HSE06 gives PbHfO3 (lead hafnate) (Pnma) a theoretical lowest direct bandgap of 3.39 eV. Measurements on PbHfO3 (perovskite, Pbam) find a band gap of 3.4 eV (optical measurement).
HSE06 gives Mg2HgF6 (R3) a theoretical lowest direct bandgap of 5.21 eV, a density ρ of 4.75 g/cm³ and an energy relative to competing phases of 56 meV per atom.
r2SCAN+U+rVV10 predicts that MgGe(OH)6 (P1) has a theoretical lowest direct bandgap of 5.44 eV.
r2SCAN predicts that Li2TiN2 (P-3m1) has a theoretical lowest direct bandgap of 1.77 eV.
r2SCAN predicts that K2ZrSiO5 (Cmcm) has a theoretical lowest direct bandgap of 4.50 eV.
r2SCAN+rVV10 predicts that RbFeF4 (rubidium tetrafluoroferrate(III)) (Pbcm) has a theoretical lowest direct bandgap of 2.36 eV.
HSE06 predicts that TlBi3O4I2 (Amm2) has a theoretical lowest direct bandgap of 2.77 eV.
HSEsol predicts that MgZn2BeTe4 (I-42m) has a theoretical lowest direct bandgap of 2.68 eV, a density ρ of 5.10 g/cm³ and an energy relative to competing phases of 19 meV per atom.
HSEsol predicts that AgCd2GaS4 (I-4) has a theoretical lowest direct bandgap of 1.91 eV, a density ρ of 4.84 g/cm³ and an energy relative to competing phases of 11 meV per atom. In the lab, AgCd2GaS4 (orthorhombic, Pmn21) shows a density of 4.726 g/cm³ (X-ray density). In the lab, AgCd2GaS4 (Pmn21) shows a band gap of 2.28 eV (single crystal, 297 K, optical absorption edge).
r2SCAN predicts that V2O2F (C2/c) has a theoretical lowest direct bandgap of 0.42 eV.
HSE06 predicts that cubic perovskite AgNiF3 has a theoretical lowest direct bandgap of 3.68 eV.
HSE06 predicts that NaTlF4 (Cmmm) has a theoretical lowest direct bandgap of 5.19 eV, a density ρ of 5.42 g/cm³ and an energy relative to competing phases of -24 meV per atom.
PBE gives NaVN2 (I-42d) a theoretical lowest direct bandgap of 1.54 eV.
HSE06 gives wolframite-type MgMoO4 (P2/c) a theoretical lowest direct bandgap of 3.95 eV. Experimentally, MgMoO4 (C2/m) has an optical gap of 4.97 eV (the energy at which the edge's Urbach tails converge, from 100 to 500 K, by optical absorption, on a single crystal).
HSE06 predicts that Hg2O (mercurous oxide) (P2_1/c) has a theoretical lowest direct bandgap of 0.95 eV.
HSE06 predicts that antifluorite Mg2Sn (Fm-3m) has a theoretical lowest direct bandgap of 2.10 eV. As measured, it has a smallest direct gap of 1.2 eV.
HSE06 gives Cs5AuSn4 (P-1) a theoretical lowest direct bandgap of 1.52 eV.
PBE predicts that BiCuOS (P4/nmm) has a theoretical lowest direct bandgap of 0.52 eV. When it is measured, the optical gap is 1.1 eV (powder, 298 K, approximate, optical absorption spectroscopy).
PBE predicts that ZnH4C4O4 (zinc succinate) (C2) has a theoretical lowest direct bandgap of 5.20 eV.
HSE06 gives RhTe6I3 (R-3c) a theoretical lowest direct bandgap of 1.47 eV.
HSE06 predicts that Ba2RuH6 (Fm-3m) has a theoretical lowest direct bandgap of 3.45 eV and a density ρ of 4.93 g/cm³.
HSE06 predicts that Ag2PdBr6 (P-31m) has a theoretical lowest direct bandgap of 0.95 eV.
HSE06 gives LuAlSe3 (Pnma) a theoretical lowest direct bandgap of 2.99 eV.
r2SCANh gives PbF2 (lead(II) fluoride) (P-62m) a theoretical lowest direct bandgap of 4.36 eV, a density ρ of 8.79 g/cm³ and an energy relative to competing phases of 20 meV per atom. Experimentally, PbF2 (CaF2 type, Fm-3m) has a band gap of 5.0 eV (approximate). Experimentally, PbF2 (phase not stated) has a density of 8.445 g/cm³ (298 K).
r2SCAN+U gives Na3Cr3Ti2O10 (Cm) a theoretical lowest direct bandgap of 2.78 eV.
HSEsol predicts that AgCuB2S4 (Pc) has a theoretical lowest direct bandgap of 3.62 eV and a density ρ of 4.49 g/cm³.
r2SCAN+U predicts that Mg7NiO8 (P4/mmm) has a theoretical lowest direct bandgap of 4.28 eV.
HSE06 gives LiRuF4 (P2_1/c) a theoretical lowest direct bandgap of 2.86 eV.
HSE06 predicts that rhombohedral double perovskite lanthanum nickel manganite has a theoretical lowest direct bandgap of 3.33 eV.
HSE06 gives RbMgH3 (Pm-3m) a theoretical lowest direct bandgap of 5.46 eV.
r2SCAN+U gives BaMnO2 (P2_1/c) a theoretical lowest direct bandgap of 2.44 eV.
HSE06 predicts that Rb4Pb9 (I4mm) has a theoretical lowest direct bandgap of 1.33 eV.